| Formula | Symmetry | Case | expt. | Functional | Remark | Result |
|---|---|---|---|---|---|---|
| Mn3Co | Fm-3m, #225 | - | - | MEAM (force field) | - | wavenumber of the lowest-lying optical phonon at the Brillouin zone centre (negative if imaginary) 167.0 cm^-1 |
| HfNb2Si2 (100) surface | P4/mbm, #127 | 3.4 Å slab | - | vdW-DF-C09 | - | calculated energy gap 0.0 eV |
| α-alumina | R-3c, #167 | Pt substituting for Al, site fraction 1/16 | - | LDA+U | - | cell spin magnetic moment 1 μB; maximum atom-resolved spin moment 0.562 μB |
| FeVP2O8F2 | P-1 | neutral F vacancy, 28-atom cell | - | DFT-PBEsol | - | cell spin magnetic moment 9 μB; maximum atom-resolved spin moment 3.983 μB |
| YInSnBr6 | P312 | - | - | SOGGA | doubtful: it includes the strain energy of another functional's geometry | formation enthalpy -1.3 eV/atom |
| ordered LaPSe0.875S0.125 | Pm, #6 | - | - | DFT-PBEsol | - | CBM effective mass 0.34 m0 |
| β-vanadium pentoxide | - | Ir substituting for vanadium (4-fold site), site fraction 1/8 | - | vdW-DF2 | - | calculated E_LUMO − E_HOMO 0.322 eV |
| MgPd5Al4 (110) surface | P4/mmm, #123 | 4.3 Å slab | - | rev-vdW-DF2 | - | work function φ 4.5 eV |
| In5PAs4 | I4/mmm | (100) surface, 6.0 Å film | - | DFT-PBEsol | - | average DOS within approximately ±0.2 eV of the Fermi level 0.755 states/eV per atom |
| strontium orthostannate (Sr2SnO4) | P42/ncm, #138 | Fe substituting for Sn, site fraction 1/4 | - | DFT (LDA) | doubtful: it includes the strain energy of another functional's geometry | ΔE_sub 2.0 eV |
| RuCo2CuAl4 (100) surface | I4/mmm, #139 | 7.9 Å slab | - | HSE03 | - | average DOS within approximately ±0.2 eV of the Fermi level 0.306 states/eV per atom; spin polarization ratio near the Fermi energy -11.55 %; maximum atom-resolved spin moment 1.642 μB |
| Ta3WSe8 | Cm, #8 | neutral Se vacancy (site 4 of 8), supercell size: 36 atoms, reference: pure elements | - | mBEEF | doubtful: it includes the strain energy of another functional's geometry | defect formation energy 1.9 eV |
| Ba4Ga | I4/m, #87 | neutral Ba vacancy, calculated in a cell of 25 atoms | - | DFT-PBEsol | - | average DOS within approximately ±0.4 eV of the Fermi level 1.108 states/eV per atom |
| Ti5Ge (100) surface | Cmmm, #65 | 5.8 Å slab | - | DFT (LDA) | doubtful: it includes the strain energy of another functional's geometry | surface energy γ 2.0 J/m^2 |
| wolframite-type FeMoO4 | P2/c | (110) surface, 7.1 Å film | - | DFT-PBEsol | - | calculated energy gap 0.0 eV |
| Ba3Mg2 | P4/mmm | - | - | DFT-r2SCAN | - | volume per atom 47 Å^3/atom |
| BaRhPdSb2 | P4/nmm, #129 | - | - | DFT-HSE06 | - | average DOS within approximately ±0.2 eV of the Fermi level 0.407 states/eV per atom |
| Li4CuCl5 | R3m, #160 | Pd substituting for Li (site 3 of 4), site fraction 1/16 | - | DFT-HSE06 | - | calculated E_LUMO − E_HOMO 1.786 eV; cell spin magnetic moment 1 μB; maximum atom-resolved spin moment 0.674 μB |
| Fe6In2B | P-62m | - | - | DFT-PBEsol | - | net spin moment 1.5 μB/atom |
| beta-zirconium monosilicide (100) surface | Cmcm, #63 | 9.3 Å slab | - | r²SCAN+D3(BJ)-ATM | - | average DOS within approximately ±0.2 eV of the Fermi level 0.671 states/eV per atom |
| L10 CoPt | P4/mmm, #123 | Cr substituting for Pt, 12.5% Cr substitution | - | DFT-HSE06 | - | average DOS within approximately ±0.4 eV of the Fermi level 0.346 states/eV per atom; spin polarization ratio near the Fermi energy -33.61 %; cell spin magnetic moment 23.61 μB; maximum atom-resolved spin moment 3.298 μB |
| TiGeO4 (100) surface | I-4m2, #119 | 7.4 Å slab | - | MACE-MPA-0 (machine-learned potential) | - | surface energy γ 0.7 J/m^2 |
| Ga3NP2 (010) surface | Imm2, #44 | 21.9 Å slab | - | DFT-r2SCAN | - | ionisation energy 5.5 eV |
| ErPd2In (110) surface | Fm-3m, #225 | 4.7 Å slab | - | BEEF-vdW | - | net spin moment 0.6 μB/atom |
| CsIBr2 | R-3m | - | - | MACE-MPA-0 (machine-learned potential) | without LO-TO splitting | ω_max(Γ) 176 cm^-1 |
| La2Pt6Zn | - | (0001) film, about 12 Å thick (on the ordered crystal's own axes), with Ir for the outermost Pt | - | vdW-DF-cx | - | calculated energy gap 0.0 eV |
| LaNi2BiSb | P4/nmm | (100) surface, 6.8 Å film | - | DFT-PBEsol | - | work function φ 4.0 eV |
| Ca3Zn2Si4 (010) surface | C2/m, #12 | 4.1 Å slab | - | DFT-r2SCAN | - | average DOS within approximately ±0.2 eV of the Fermi level 0.626 states/eV per atom |
| hcp lithium | - | - | volume 21.34 Å³/atom (78 K, diffraction) | DFT-PBEsol | - | volume per atom 20 Å^3/atom |
| YWN3 (010) surface | Ama2, #40 | 21.7 Å slab | - | DFT-HSE06 | - | surface energy γ 1.0 J/m^2 |
| TiVMoCo (110) surface | P4mm, #99 | 6.4 Å slab | - | DFT-r2SCAN | - | average DOS within approximately ±0.2 eV of the Fermi level 1.176 states/eV per atom |
| HfGe3Si2N8 | C2/m, #12 | C substituting for N (next to 1 Ge, 1 Hf and 2 Si), site fraction 1/16 | - | DFT-HSE06 | doubtful: it includes the strain energy of another functional's geometry | ΔE_sub 3.5 eV |